## lithium copper arsenide (Li₂CuAs) (F-43m, cubic)
hybrid DFT (HSE06) results
calculated energy band gap: 1.4 eV

## Na2MgTiS4 (I-4)
DD-r²SCANH results
calculated energy band gap: 4.4 eV

## As2 Ca1 O6 (P-31m, trigonal)
GW (G0W0@r²SCAN) results
calculated energy band gap: 6.7 eV

## bismuth aluminum oxide (BiAlO₃) (P4mm, tetragonal)
DFT (r2SCAN) results
calculated energy band gap: 2.4 eV

## Cl6 Kr2 Na1 Pa1 (Fm-3m, cubic)
DFT (r2SCAN) results
calculated energy band gap: 2.9 eV

## indium telluride (InTe) (F-43m, cubic)
r²SCAN+rVV10 results
calculated energy band gap: 0.0 eV
experiment: InTe (I4/mcm): band gap 0.22 eV (polycrystal, optical absorption)

## sodium lead chloride (Na₂PbCl₆) (P312, trigonal)
hybrid DFT (HSE06) results
calculated energy band gap: 2.5 eV

## Bi1 Br2 F1 (Immm, orthorhombic)
an optimally tuned hybrid with spin-orbit coupling results
calculated energy band gap: 3.4 eV